DFT results

ZB AsGa / evGW0 from r2SCAN / evGW0 direct band gap: 1.45 eV [observed: band gap = 1.4 eV (300 K)]
BiO6Y3 [R-3], selenium interstitial / the study of a defect (r2SCAN, against HSE06's band edges) / E_form (mid-gap Fermi level, growth conditions favoring the defect): 1.66 eV / energy to form the interstitial from its elemental reservoir at a mid-gap Fermi level: 1.56 eV
As4La3Pd4 [Immm] / DFT-r2SCAN / bulk modulus B: 101 GPa
IrMoTa2(001) [P42/mmc] / DFT-r2SCAN / surface formation energy: 3.07 J m-2
La11ScIn20O48 [F222] / DFT-HSE06 / calculated E_gap: 3.63 eV
CaFe3O12Ti4 [Im-3] / r2SCAN+U / bulk modulus B: 217 GPa
RbTe5Ti3 [P6/mmm] / r2SCAN+rVV10 / mean atomic volume: 29.1 A^3/atom
NaCl-type HgPo / DFT-HSE06 / calculated E_gap: 0.00 eV
BeCdSe2 [Pna21] / DD-r2SCANH with spin-orbit coupling / calculated E_gap: 3.17 eV
CoCu3Al4 [P4/mmm], (104) surface / RPBE / adsorption energy of atomic nitrogen at the GGA-RPBE level: 0.25 eV
AuCdSb(210) [F-43m] / DFT-r2SCAN / surface formation energy: 0.55 J m-2
AuK2Zn [R3m] / rev-vdW-DF2 / net magnetic moment μ: 0.00 μB per atom
beta-cristobalite O2Si [Fd-3m] / DFT-HSE06 / calculated smallest direct gap: 7.16 eV [observed: O2Si (P42/mnm): optical gap = 8.75 eV (single crystal, 290 K, optical absorption threshold)]
In2MoO6 [P42/mnm] / HSE06 with spin-orbit coupling where it matters, over all directions / m_e*: 0.67 mₑ
C3Sc4 [I-43d] / r2SCANh / net magnetic moment μ: 0.00 μB per atom
rhombohedral As2Te3 / rev-vdW-DF2 / mean atomic volume: 28.2 A^3/atom [observed: As2Te3 (C2/m): volume = 28.45 Å³/atom (diffraction)]
SbAsSe3 [P21/c] / r2SCAN+D4 / vacuum level difference across the freestanding monolayer: 0.00 eV
BaPt [P63/mmc] / r2SCAN+rVV10 / ρ: 9.24 g/cc / E_hull (compound itself excluded from the hull): -31 meV per atom / cohesive energy (E_coh): 5.03 eV per atom / N(E_F): 0.24 per eV per atom
GeIr [Pnma] / DFT-r2SCAN / mean atomic volume: 15.7 A^3/atom [observed: volume = 15.37 Å³/atom (diffraction)]
Ca4InN [Cmcm] / r2SCAN+rVV10 / formation energy from the elements: -0.72 eV per atom
Cu16OS7Se16Si8 [Pm] / r2SCANh / formation energy from the elements: -0.49 eV per atom
Mo2Nb [Fmmm] / DFT-r2SCAN / ρ: 9.65 g/cc / E_hull (compound itself excluded from the hull): 45 meV per atom / cohesive energy (E_coh): 5.97 eV per atom / N(E_F): 0.52 per eV per atom
InO2Sb [P63/mmc] / DFT-r2SCAN / net magnetic moment μ: 0.00 μB per atom
NiSbTe [P213] / DFT-r2SCAN / net magnetic moment μ: 0.00 μB per atom